DFT results

According to MACE-MPA-0 (machine-learned potential), M'-YTaO4 [P2/c] (+3% biaxial strain in the (100) plane) has a strain energy of 13.77 meV per atom and an average in-plane stress (σ_xx + σ_yy)/2 (tensile > 0) of 5.029 GPa.
At the PBE level, InAgO [Cmme] (remark: doubtful: it includes the strain energy of another functional's geometry) shows a formation energy per atom of -0.3 eV/atom.
According to MACE-MPA-0 (machine-learned potential), monoclinic ScYAl2N4 [Pm, #6] has a bulk modulus of 139 GPa.
At the PBE level, tetragonal Ta4WC5 [I4/m, #87] (uniaxially strained by +1.5% along [001]) shows an average volume per atom of 11 A^3/atom.
At the AM05 level, monoclinic ZrO2 [P21/c, #14] (remark: doubtful) shows a hole effective mass m_h* harmonically averaged over directions of 2.551 mₑ.
According to PBEsol, CsCl-type LaHg [Pm-3m, #221] ((001)-plane biaxial strain: -1.5%) has an electronic density of states near the Fermi level (within about 0.2 eV) of 1.349 states/eV per atom, a Fermi-surface average of v_F of 3.523 10⁵ m/s, a strain energy of 2.029 meV per atom and an average in-plane stress (σ_xx + σ_yy)/2 (tensile > 0) of -0.695 GPa.
According to HSE06@PBE, rhombohedral B6As [R-3m, #166] has a calculated lowest direct band-gap energy E_dir of 3.497 eV. Measurements on B6As (R-3m) find a smallest direct gap of 3.46 eV (film, room-temperature spectroscopic ellipsometry).
According to PBE0@PBE, wolframite-type MgWO4 [P2/c, #13] has a calculated bandgap of 5.8 eV. Measurements on it find a band gap of 4.06 eV (wolframite, direct, optical absorption).
At the PBEsol level, monoclinic ordered Hf0.5Zr0.25Ti0.25O2 [Cm, #8] (+3% strain along the [001] axis, no transverse cell relaxation) shows an electron effective mass of 1.07 mₑ.
At the PBEsol level, NiSi [Pmmn] (+1.2% biaxial strain in the (010) plane) (remark: without LO-TO splitting) shows a highest phonon wavenumber at q = 0 (without LO–TO splitting) of 400 cm-1. Experiment gives NiSi (Pnma) a highest zone-centre phonon of 398 cm⁻¹ (film, Raman scattering at room temperature).
According to PET-OMat-S (machine-learned potential), hexagonal ordered Sn0.5Ge0.5 [P63mc, #186] has an average volume per atom of 30 A^3/atom.
According to PBE, hexagonal K6ZnS4 [P63mc, #186] (uniaxially strained by -1.5% along [11-20]) (remark: doubtful) has a hole effective mass m_h* harmonically averaged over directions of 1.436 mₑ.
At the r2SCAN level, trigonal ordered AlSe0.25S0.75 [P3m1, #156] (with the lattice vectors of Ga4SeS3) shows a hole effective mass m_h* harmonically averaged over directions of 0.535 mₑ.
According to PBEsol, α-Si3N4 [P31c] (-1.2% biaxial strain in the (0001) plane) has an ε(0) of 8. Experimentally, unstrained Si3N4 (α, P31c) has a static permittivity of 7.68 (CVD, at 35 GHz, density 3.15 g/cm3).
At the PET-MAD-S 1.6 (machine-learned potential) level, cubic Na6NI3 [Fm-3m, #225] shows a frequency of the lowest Γ-point optical mode (negative values denote imaginary frequencies) of -66.59 cm-1.
According to PBE, orthorhombic InP [Immm, #71] has a D_calc of 5.695 g/cm^3, a mean distance to the closest neighbouring atom of 2.768 Å, a unit-cell parameter a of 3.903 Å, a b-axis length of 3.926 Å, a lattice parameter c of 5.548 Å and an average of the 8 shortest interatomic distances from the P site of 3.053 Å. In the lab, InP (cubic, F-43m) shows a density of 4.79 g/cm³.